Relaxed structures from a DFT study of Si on N's site in GaN (P63mc)

They can include metastable forms and reference structures, such as a clean host or a free molecule. Learned potentials proposed many of the starting structures, and made any amorphous part.

A periodic cell (Ga36N35Si, charge +3), relaxed in r2SCAN with forces of up to 0.26 eV/Å left:
72
Lattice="9.5516 0 0 4.7758 8.2719 0 0 0 10.3689" pbc="T T T"
Ga 7.992 4.595 0.002
Ga 9.583 7.361 0.007
Ga 6.36 1.879 0.097
Si 8.922 0.737 1.482
N 3.077 1.84 1.933
N 4.712 4.62 1.932
N 11.144 4.641 1.948
N 6.466 7.221 1.935
N 12.894 7.409 1.888
N 6.096 1.957 2.021
N 7.957 4.548 1.954
N 9.597 7.369 1.954
Ga 1.575 0.806 2.492
Ga 4.635 0.913 2.63
Ga 3.159 3.668 2.591
Ga 6.273 3.788 2.615
Ga 4.842 6.398 2.611
Ga 8.038 6.41 2.597
Ga 11.207 6.534 2.585
Ga 9.557 3.909 2.693
Ga 7.585 1.472 3.055
N 1.551 0.916 4.484
N 3.189 3.686 4.529
N 4.781 6.444 4.543
N 7.997 6.425 4.535
N 11.17 6.466 4.521
N 4.739 0.922 4.569
N 6.359 3.694 4.565
N 9.564 3.687 4.579
N 7.878 0.99 4.838
Ga 6.393 7.34 5.137
Ga 3.152 1.853 5.152
Ga 9.596 1.857 5.212
Ga 4.762 4.613 5.201
Ga 7.937 4.617 5.208
Ga 11.191 4.632 5.174
Ga 12.749 7.336 5.181
Ga 9.563 7.361 5.197
Ga 6.209 1.914 5.328
N 3.228 1.854 7.097
N 4.793 4.59 7.14
N 7.959 4.601 7.138
N 11.186 4.622 7.108
N 6.409 7.318 7.076
N 9.579 7.364 7.141
N 6.348 1.873 7.249
N 12.769 7.34 7.16
N 9.606 1.853 7.261
Ga 7.957 0.921 7.464
Ga 1.726 0.846 7.68
Ga 9.58 3.787 7.71
Ga 4.832 6.42 7.747
Ga 4.773 0.91 7.823
Ga 3.205 3.678 7.77
Ga 6.377 3.715 7.834
Ga 7.996 6.435 7.77
Ga 11.153 6.442 7.764
N 1.74 0.852 9.622
Ga 9.73 1.881 9.695
N 3.21 3.676 9.723
N 9.6 3.74 9.685
N 4.85 6.412 9.687
N 8.022 6.416 9.716
N 11.163 6.436 9.714
N 4.843 0.923 9.76
N 6.411 3.676 9.771
N 8.135 0.96 10.217
Ga 12.781 7.209 10.267
Ga 3.236 1.846 10.36
Ga 4.801 4.587 10.36
Ga 11.188 4.601 10.36
Ga 6.436 7.309 10.352

A periodic cell (Ga36N35Si, charge +3), relaxed in r2SCAN with forces of up to 0.28 eV/Å left:
72
Lattice="9.5516 0 0 4.7758 8.2719 0 0 0 10.3689" pbc="T T T"
Ga 4.769 4.608 0.022
Ga 9.588 7.345 0.035
Ga 6.389 1.88 0.083
Ga 7.947 4.581 0.089
Ga 11.179 4.558 0.11
Ga 12.794 7.358 0.117
Si 9.309 2.007 1.173
N 3.182 1.854 1.934
N 6.357 7.33 1.932
N 6.255 1.891 2.024
N 4.706 4.627 1.958
N 7.846 4.693 2.021
N 9.543 7.364 1.974
N 11.086 4.591 2.056
N 12.712 7.39 2.065
Ga 1.563 0.916 2.405
Ga 4.705 0.909 2.616
Ga 3.158 3.676 2.613
Ga 6.282 3.735 2.63
Ga 4.771 6.442 2.613
Ga 7.937 6.504 2.616
Ga 9.401 3.865 2.743
Ga 11.101 6.445 2.651
Ga 7.698 0.901 2.763
N 1.578 0.929 4.456
N 4.772 0.911 4.557
N 3.183 3.691 4.555
N 6.338 3.707 4.575
N 4.773 6.431 4.555
N 7.975 6.46 4.559
N 11.132 6.45 4.59
N 7.933 0.934 4.677
N 9.526 3.709 4.676
Ga 9.587 1.833 5.082
Ga 3.19 1.854 5.117
Ga 6.364 7.347 5.12
Ga 6.289 1.899 5.194
Ga 4.756 4.611 5.222
Ga 11.186 4.628 5.181
Ga 7.883 4.654 5.196
Ga 12.742 7.3 5.181
Ga 9.55 7.365 5.229
N 3.276 1.859 7.067
N 6.398 7.256 7.069
N 9.615 1.798 7.243
N 6.364 1.874 7.161
N 4.776 4.594 7.171
N 7.934 4.592 7.165
N 11.18 4.607 7.167
N 9.579 7.345 7.181
N 12.75 7.312 7.165
Ga 7.903 0.877 7.396
Ga 9.559 3.745 7.412
Ga 1.866 0.758 7.602
Ga 4.814 0.907 7.812
Ga 3.207 3.661 7.806
Ga 6.35 3.694 7.838
Ga 4.803 6.418 7.81
Ga 7.998 6.417 7.814
Ga 11.153 6.431 7.86
Ga 9.745 1.72 9.261
N 1.812 0.794 9.537
N 4.877 0.91 9.749
N 3.185 3.665 9.746
N 8.03 6.374 9.748
N 6.38 3.685 9.77
N 11.197 6.416 9.806
N 4.793 6.455 9.75
N 9.578 3.396 10.228
N 8.21 1.064 10.262
Ga 3.252 1.829 10.36
Ga 6.418 7.307 10.366

A periodic cell (Ga70N69Si, charge +3), relaxed in r2SCAN with forces of up to 0.10 eV/Å left:
140
Lattice="9.5516 5.5146 -5.1844 3.1839 11.0292 5.1844 11.1435 -2.7573 5.1844" pbc="T T T"
N 11.174 4.563 -3.27
N 7.966 4.632 -3.153
Ga 11.162 6.432 -2.759
Ga 6.364 3.674 -2.553
Ga 9.579 3.701 -2.578
Ga 7.715 6.426 -2.461
N 12.755 3.7 -0.659
N 11.123 6.451 -0.745
N 6.368 3.678 -0.612
N 9.564 3.694 -0.634
N 15.976 3.685 -0.635
N 7.938 6.44 -0.585
N 14.331 6.433 -0.638
N 9.542 9.218 -0.581
N 12.742 9.19 -0.618
N 11.159 11.961 -0.609
Ga 9.526 1.868 -0.052
Ga 12.803 1.88 -0.056
N 19.353 3.821 -0.124
Ga 3.231 1.823 -0.024
Ga 6.379 1.844 0.02
Ga 4.773 4.585 0.027
Ga 7.963 4.586 0.026
Ga 11.157 4.626 -0.032
Ga 14.348 4.603 -0.006
Ga 12.718 7.345 -0.028
Ga 6.337 7.36 0.043
Ga 9.562 7.354 -0.019
Ga 15.911 7.358 0.005
Ga 7.94 10.14 0.034
Ga 11.167 10.122 0.025
Ga 14.332 10.108 0.019
Ga 12.755 12.871 0.017
Ga 17.513 4.627 0.063
Si 20.463 4.743 1.178
N 4.803 -0.922 1.944
N 3.24 1.839 1.922
N 9.53 1.848 1.941
N 12.782 1.847 1.934
N 11.139 4.589 1.931
N 14.285 4.585 1.945
N 9.552 7.345 1.933
N 12.716 7.349 1.941
N 6.39 1.835 1.967
N 15.927 1.842 1.968
N 1.566 4.58 2.033
N 4.766 4.584 1.971
N 7.961 4.58 1.968
N 17.378 4.63 1.996
N 6.371 7.319 1.974
N 15.888 7.364 1.956
N 19.007 7.457 1.99
N 7.961 10.116 1.968
N 11.149 10.116 1.977
N 14.323 10.12 1.991
N 17.501 10.145 1.952
N 9.587 12.892 1.954
N 12.752 12.89 1.973
N 15.932 12.871 1.96
Ga 11.156 0.993 2.166
Ga 4.798 0.91 2.595
Ga 7.954 0.929 2.62
Ga 14.358 0.911 2.606
Ga 3.187 3.657 2.622
Ga 6.363 3.673 2.61
Ga 9.556 3.697 2.6
Ga 12.713 3.687 2.609
Ga 15.835 3.668 2.628
Ga 4.775 6.413 2.615
Ga 7.973 6.418 2.595
Ga 11.133 6.424 2.575
Ga 14.305 6.423 2.563
Ga 17.464 6.463 2.623
Ga 6.404 9.139 2.601
Ga 9.554 9.178 2.576
Ga 12.73 9.179 2.581
Ga 15.93 9.197 2.571
Ga 19.086 9.272 2.608
Ga 8.032 11.95 2.599
Ga 11.163 11.962 2.58
Ga 14.342 11.969 2.587
Ga 17.527 11.975 2.572
Ga 15.944 14.712 2.573
Ga 20.575 6.64 2.722
Ga 11.299 -1.017 4.043
N 4.955 11.842 4.339
N 14.319 0.904 4.548
N 9.577 3.628 4.548
N 7.983 6.412 4.547
N 11.141 6.396 4.53
N 14.32 6.385 4.517
N 3.192 9.204 4.548
N 6.402 9.156 4.54
N 9.56 9.167 4.529
N 19.144 9.214 4.547
N 8.006 11.938 4.54
N 11.15 11.958 4.534
N 17.555 11.976 4.525
N 7.975 0.913 4.559
N 12.709 3.599 4.564
N 6.373 3.676 4.561
N 15.906 3.662 4.57
N 4.783 6.428 4.565
N 17.526 6.427 4.556
N 12.743 9.173 4.599
N 15.964 9.173 4.552
N 14.351 11.957 4.6
N 20.76 12.01 4.568
N 11.15 0.635 5.043
Ga 14.375 10.089 5.038
Ga 12.736 7.277 5.123
Ga 15.911 7.296 5.131
Ga 11.102 10.133 5.119
Ga 17.569 10.144 5.136
Ga 9.53 1.825 5.242
Ga 7.972 4.581 5.183
Ga 11.145 4.57 5.203
Ga 14.307 4.551 5.2
Ga 6.388 7.329 5.187
Ga 9.565 7.336 5.181
Ga 4.814 10.074 5.156
Ga 7.977 10.098 5.176
Ga 20.728 10.145 5.194
Ga 19.141 12.884 5.203
Ga 12.752 1.781 5.273
Ga 22.349 12.888 5.274
N 14.323 4.576 7.149
N 15.939 7.249 7.068
N 12.758 7.308 7.114
N 9.584 7.359 7.136
N 11.127 10.135 7.116
N 17.611 10.139 7.072
N 11.157 4.608 7.154
N 14.38 10.079 7.226
Ga 12.676 9.145 7.325
Ga 16.198 9.027 7.593
Ga 12.74 3.687 7.819
Ga 11.149 6.434 7.803
Ga 14.348 6.401 7.788
Ga 9.548 9.181 7.786

A periodic cell (Ga36N35Si, charge +3), relaxed in r2SCAN with forces of up to 0.20 eV/Å left:
72
Lattice="9.5516 0 0 4.7758 8.2719 0 0 0 10.3689" pbc="T T T"
Ga 7.978 4.557 0.004
Ga 11.144 4.556 0.002
Si 9.549 0.107 1.415
N 3.189 1.882 1.937
N 6.373 1.883 1.936
N 4.78 4.585 1.937
N 9.557 7.39 1.937
N 6.228 7.469 1.924
N 7.956 4.626 1.958
N 11.153 4.62 1.957
N 12.875 7.472 1.952
Ga 4.782 0.944 2.597
Ga 3.191 3.708 2.609
Ga 6.369 3.709 2.609
Ga 8 6.455 2.606
Ga 11.116 6.458 2.606
Ga 9.551 3.779 2.685
Ga 1.713 1.114 2.809
Ga 7.856 1.127 2.817
Ga 4.783 6.259 2.759
N 4.784 0.943 4.526
N 3.197 3.707 4.544
N 6.37 3.708 4.546
N 7.962 6.463 4.529
N 11.163 6.463 4.527
N 9.559 3.713 4.597
N 4.786 6.441 4.616
N 1.611 0.952 4.661
N 7.953 0.955 4.671
Ga 3.243 1.891 5.22
Ga 6.324 1.893 5.224
Ga 4.783 4.588 5.243
Ga 7.949 4.623 5.208
Ga 11.17 4.623 5.206
Ga 6.391 7.354 5.216
Ga 9.563 7.387 5.183
Ga 12.732 7.357 5.216
Ga 9.559 1.892 5.257
N 3.221 1.868 7.13
N 6.334 1.871 7.134
N 7.966 4.591 7.15
N 11.143 4.59 7.147
N 6.387 7.335 7.142
N 12.724 7.335 7.143
N 9.556 7.366 7.126
N 9.555 1.834 7.182
N 4.778 4.598 7.167
Ga 1.649 0.92 7.674
Ga 7.908 0.922 7.672
Ga 4.78 6.436 7.739
Ga 4.778 0.927 7.788
Ga 3.188 3.687 7.793
Ga 6.369 3.689 7.795
Ga 9.554 3.683 7.777
Ga 7.989 6.422 7.757
Ga 11.122 6.421 7.755
N 1.715 0.9 9.599
N 7.859 0.903 9.601
N 4.786 0.918 9.74
N 3.195 3.692 9.742
N 6.375 3.692 9.743
N 4.786 6.447 9.717
N 8.014 6.385 9.725
N 11.11 6.386 9.725
N 9.56 3.601 9.773
Ga 9.565 1.71 10.029
Ga 6.453 7.335 10.161
Ga 12.67 7.333 10.15
Ga 3.209 1.854 10.331
Ga 6.362 1.855 10.332
Ga 4.785 4.603 10.349
Ga 9.561 7.364 10.352

A periodic cell (Ga70N69Si, charge +3), relaxed in r2SCAN with forces of up to 0.13 eV/Å left:
140
Lattice="9.5516 5.5146 -5.1844 3.1839 11.0292 5.1844 11.1435 -2.7573 5.1844" pbc="T T T"
Si 9.543 5.847 -3.596
N 8.115 4.734 -3.301
N 10.975 4.746 -3.285
Ga 6.334 3.677 -2.594
Ga 9.546 3.522 -2.479
Ga 7.728 6.547 -2.306
Ga 11.379 6.54 -2.308
N 1.705 0.898 -0.819
N 6.391 3.696 -0.664
N 12.708 3.69 -0.659
N 15.89 3.682 -0.657
N 9.549 3.67 -0.594
N 14.327 6.441 -0.645
N 9.556 9.181 -0.609
N 12.745 9.191 -0.636
N 11.147 11.942 -0.649
N 7.92 6.44 -0.471
N 11.18 6.443 -0.474
Ga 3.199 1.837 -0.051
Ga 17.495 4.588 -0.056
Ga 6.382 1.846 -0.011
Ga 9.554 1.802 0.033
Ga 12.731 1.835 -0.014
Ga 4.78 4.604 -0.007
Ga 14.315 4.604 -0.007
Ga 15.927 7.354 -0.003
Ga 7.934 10.12 0.014
Ga 11.172 10.116 0.02
Ga 14.339 10.117 0.006
Ga 12.738 12.873 -0.023
Ga 7.953 4.57 0.069
Ga 11.147 4.568 0.065
Ga 6.298 7.387 0.086
Ga 9.548 7.363 0.076
Ga 12.802 7.39 0.087
N 4.74 -0.894 1.94
N 12.743 1.835 1.941
N 3.201 1.871 1.933
N 6.376 1.857 1.938
N 15.946 1.86 1.929
N 1.595 4.564 1.948
N 4.792 4.605 1.944
N 14.308 4.597 1.942
N 17.492 4.62 1.929
N 19.106 7.319 1.943
N 15.912 7.354 1.947
N 17.499 10.111 1.95
N 12.734 12.846 1.932
N 9.586 12.902 1.934
N 15.887 12.901 1.941
N 9.559 1.825 1.969
N 7.969 4.585 1.991
N 11.138 4.582 1.987
N 6.362 7.357 2.002
N 9.548 7.352 1.993
N 12.744 7.359 2.001
N 7.972 10.126 1.951
N 11.142 10.105 1.955
N 14.324 10.11 1.952
Ga 4.819 0.933 2.59
Ga 7.958 0.916 2.586
Ga 11.155 0.899 2.572
Ga 14.336 0.921 2.572
Ga 3.221 3.709 2.6
Ga 6.372 3.68 2.611
Ga 9.554 3.655 2.624
Ga 12.73 3.661 2.603
Ga 15.876 3.684 2.585
Ga 4.773 6.435 2.608
Ga 7.957 6.425 2.62
Ga 11.144 6.426 2.611
Ga 14.33 6.427 2.605
Ga 17.486 6.46 2.591
Ga 6.385 9.199 2.581
Ga 9.55 9.192 2.602
Ga 12.737 9.198 2.612
Ga 15.911 9.19 2.588
Ga 19.091 9.212 2.578
Ga 11.137 11.93 2.591
Ga 14.332 11.931 2.59
Ga 7.971 11.967 2.578
Ga 17.502 11.958 2.572
Ga 15.948 14.703 2.595
Ga 20.697 6.632 2.694
N 9.443 -1.862 4.366
N 7.954 0.912 4.538
N 14.347 0.918 4.529
N 15.919 3.679 4.535
N 11.135 6.412 4.549
N 14.326 6.411 4.542
N 17.514 6.424 4.538
N 3.184 9.193 4.502
N 6.403 9.175 4.539
N 9.544 9.187 4.539
N 12.728 9.189 4.55
N 15.924 9.186 4.534
N 19.11 9.176 4.522
N 20.658 11.923 4.512
N 7.985 11.96 4.531
N 11.151 11.958 4.531
N 14.324 11.953 4.534
N 17.501 11.96 4.518
N 11.153 0.841 4.551
N 9.557 3.638 4.566
N 12.729 3.638 4.55
N 6.366 3.672 4.552
N 4.773 6.435 4.551
N 7.96 6.416 4.561
Ga 11.146 -1.064 4.892
Ga 4.816 10.111 4.992
Ga 22.239 12.863 4.987
Ga 12.728 7.335 5.149
Ga 17.522 10.122 5.138
Ga 9.563 1.793 5.165
Ga 12.736 1.797 5.168
Ga 7.965 4.577 5.185
Ga 11.143 4.574 5.176
Ga 14.31 4.574 5.175
Ga 6.373 7.341 5.174
Ga 9.548 7.349 5.171
Ga 15.91 7.346 5.156
Ga 7.974 10.125 5.169
Ga 11.127 10.116 5.153
Ga 14.327 10.108 5.154
Ga 20.694 10.1 5.164
Ga 19.086 12.876 5.153
N 11.139 4.577 7.127
N 14.329 4.575 7.125
N 12.721 7.324 7.096
N 15.931 7.329 7.1
N 9.533 7.361 7.122
N 11.096 10.131 7.087
N 14.328 10.1 7.099
N 17.558 10.136 7.076
Ga 12.69 9.185 7.634
Ga 15.965 9.192 7.636
Ga 11.118 6.425 7.728
Ga 14.324 6.427 7.71
Ga 12.739 3.698 7.771
Ga 9.538 9.195 7.757

A periodic cell (Ga36N35Si, charge +2, atomic moments summing to 1.9 μB), relaxed in r2SCAN with forces of up to 0.14 eV/Å left:
72
Lattice="9.5516 0 0 4.7758 8.2719 0 0 0 10.3689" pbc="T T T"
Si 9.555 0.22 1.727
N 3.252 1.88 1.932
N 6.311 1.878 1.932
N 4.787 4.544 1.916
N 7.944 4.634 1.943
N 11.172 4.634 1.94
N 12.876 7.349 1.886
N 6.227 7.364 1.89
N 9.556 7.378 1.94
Ga 4.778 0.927 2.612
Ga 3.196 3.7 2.592
Ga 6.374 3.697 2.594
Ga 9.557 3.712 2.581
Ga 7.973 6.454 2.586
Ga 11.136 6.453 2.587
Ga 4.783 6.218 2.716
Ga 1.749 1.182 2.792
Ga 7.794 1.151 2.798
N 4.784 0.941 4.549
N 3.199 3.697 4.537
N 6.372 3.696 4.54
N 9.56 3.697 4.54
N 7.959 6.463 4.519
N 11.162 6.462 4.518
N 4.785 6.436 4.59
N 1.631 0.958 4.657
N 7.934 0.959 4.664
Ga 3.236 1.885 5.245
Ga 6.329 1.887 5.249
Ga 9.56 1.882 5.226
Ga 4.785 4.588 5.223
Ga 7.961 4.617 5.172
Ga 11.161 4.616 5.172
Ga 6.387 7.362 5.2
Ga 9.56 7.375 5.177
Ga 12.734 7.361 5.2
N 4.78 4.591 7.148
N 7.965 4.599 7.123
N 11.146 4.598 7.122
N 6.378 7.349 7.133
N 12.733 7.349 7.133
N 9.555 7.362 7.121
N 9.555 1.847 7.157
N 3.207 1.857 7.161
N 6.351 1.858 7.165
Ga 1.613 0.924 7.72
Ga 7.946 0.924 7.72
Ga 4.78 6.431 7.736
Ga 4.779 0.919 7.793
Ga 3.184 3.69 7.785
Ga 6.375 3.691 7.786
Ga 9.555 3.691 7.761
Ga 7.977 6.431 7.753
Ga 11.134 6.431 7.751
N 1.649 0.911 9.67
N 4.785 0.918 9.736
N 7.922 0.91 9.669
N 3.188 3.685 9.73
N 6.382 3.683 9.73
N 9.559 3.669 9.734
N 4.788 6.423 9.686
N 7.996 6.417 9.713
N 11.127 6.418 9.711
Ga 9.562 1.814 10.194
Ga 6.408 7.324 10.226
Ga 12.717 7.321 10.218
Ga 3.204 1.848 10.343
Ga 6.367 1.847 10.343
Ga 4.786 4.593 10.333
Ga 7.965 4.59 10.365
Ga 11.154 4.59 10.36
Ga 9.562 7.364 10.353

A periodic cell (Ga36N35Si, charge +3), relaxed in HSE06 with forces of up to 0.23 eV/Å left:
72
Lattice="9.5516 0 0 4.7758 8.2719 0 0 0 10.3689" pbc="T T T"
Si 9.547 0.119 1.416
N 3.185 1.878 1.947
N 6.379 1.881 1.948
N 4.781 4.59 1.945
N 9.556 7.385 1.942
N 6.218 7.482 1.915
N 12.883 7.483 1.943
N 7.959 4.628 1.958
N 11.152 4.62 1.957
Ga 4.783 0.942 2.598
Ga 3.193 3.707 2.609
Ga 6.37 3.709 2.609
Ga 7.993 6.458 2.6
Ga 11.124 6.461 2.597
Ga 9.552 3.795 2.677
Ga 1.728 1.096 2.828
Ga 7.844 1.11 2.834
Ga 4.783 6.269 2.754
N 4.785 0.943 4.529
N 3.196 3.705 4.545
N 6.374 3.706 4.546
N 7.965 6.459 4.52
N 11.157 6.459 4.518
N 9.559 3.708 4.581
N 4.786 6.438 4.614
N 1.619 0.949 4.674
N 7.946 0.951 4.683
Ga 3.247 1.891 5.234
Ga 6.321 1.893 5.237
Ga 4.784 4.585 5.243
Ga 7.952 4.621 5.209
Ga 11.168 4.621 5.206
Ga 6.393 7.348 5.218
Ga 9.561 7.385 5.184
Ga 12.728 7.35 5.216
Ga 9.559 1.885 5.253
N 3.226 1.871 7.14
N 6.332 1.873 7.143
N 7.965 4.588 7.147
N 11.145 4.588 7.144
N 6.388 7.332 7.141
N 12.722 7.332 7.142
N 9.555 7.367 7.125
N 9.556 1.835 7.176
N 4.779 4.598 7.165
Ga 1.651 0.919 7.671
Ga 7.909 0.921 7.67
Ga 4.78 6.434 7.738
Ga 11.118 6.418 7.749
Ga 4.78 0.924 7.794
Ga 3.189 3.691 7.798
Ga 6.37 3.692 7.8
Ga 9.555 3.683 7.772
Ga 7.992 6.419 7.752
N 1.712 0.902 9.595
N 7.861 0.905 9.596
N 4.786 0.924 9.747
N 3.198 3.691 9.748
N 6.371 3.692 9.749
N 8.016 6.388 9.721
N 11.103 6.386 9.719
N 4.783 6.453 9.714
N 9.56 3.606 9.769
Ga 9.565 1.713 10.024
Ga 6.452 7.336 10.147
Ga 12.666 7.334 10.136
Ga 3.206 1.853 10.336
Ga 6.365 1.854 10.337
Ga 9.56 7.367 10.35
Ga 4.784 4.611 10.352
Ga 7.976 4.559 10.367
Ga 11.144 4.557 10.364

A periodic cell (Ga36N35Si, charge +3), relaxed in DD-RSH-CAM with forces of up to 0.12 eV/Å left:
72
Lattice="9.5516 0 0 4.7758 8.2719 0 0 0 10.3689" pbc="T T T"
Si 9.547 0.12 1.426
N 3.183 1.876 1.945
N 6.381 1.878 1.946
N 4.781 4.585 1.949
N 9.557 7.386 1.944
N 6.211 7.484 1.921
N 12.89 7.484 1.949
N 7.959 4.629 1.96
N 11.152 4.622 1.958
Ga 4.784 0.947 2.593
Ga 3.191 3.701 2.607
Ga 6.372 3.704 2.608
Ga 7.995 6.457 2.602
Ga 11.124 6.46 2.599
Ga 9.553 3.811 2.681
Ga 1.737 1.079 2.829
Ga 7.837 1.096 2.836
Ga 4.782 6.266 2.758
N 4.785 0.944 4.526
N 3.196 3.703 4.544
N 6.373 3.704 4.546
N 7.963 6.46 4.524
N 11.16 6.46 4.521
N 9.559 3.709 4.583
N 4.786 6.437 4.619
N 1.621 0.945 4.678
N 7.945 0.948 4.686
Ga 3.246 1.89 5.232
Ga 6.321 1.891 5.234
Ga 9.559 1.883 5.246
Ga 4.784 4.583 5.24
Ga 7.95 4.619 5.207
Ga 11.17 4.619 5.204
Ga 6.392 7.347 5.226
Ga 12.729 7.349 5.225
Ga 9.561 7.387 5.181
N 3.228 1.872 7.137
N 6.33 1.874 7.139
N 7.965 4.59 7.147
N 11.145 4.589 7.144
N 6.388 7.331 7.149
N 9.554 7.367 7.124
N 9.556 1.837 7.175
N 4.779 4.597 7.165
N 12.722 7.331 7.15
Ga 1.654 0.921 7.665
Ga 7.906 0.923 7.664
Ga 4.78 6.431 7.739
Ga 4.78 0.926 7.793
Ga 3.19 3.69 7.796
Ga 6.369 3.691 7.798
Ga 9.555 3.685 7.769
Ga 7.993 6.42 7.754
Ga 11.116 6.418 7.751
N 1.712 0.907 9.588
N 7.86 0.909 9.588
N 4.786 0.923 9.747
N 3.196 3.693 9.748
N 6.374 3.695 9.75
N 8.012 6.392 9.724
N 11.107 6.39 9.723
N 4.783 6.451 9.717
N 9.56 3.607 9.765
Ga 9.563 1.711 10.016
Ga 6.445 7.343 10.143
Ga 12.671 7.341 10.13
Ga 3.205 1.854 10.33
Ga 6.365 1.855 10.332
Ga 9.559 7.367 10.35
Ga 4.784 4.609 10.354
Ga 7.978 4.561 10.365
Ga 11.142 4.559 10.363
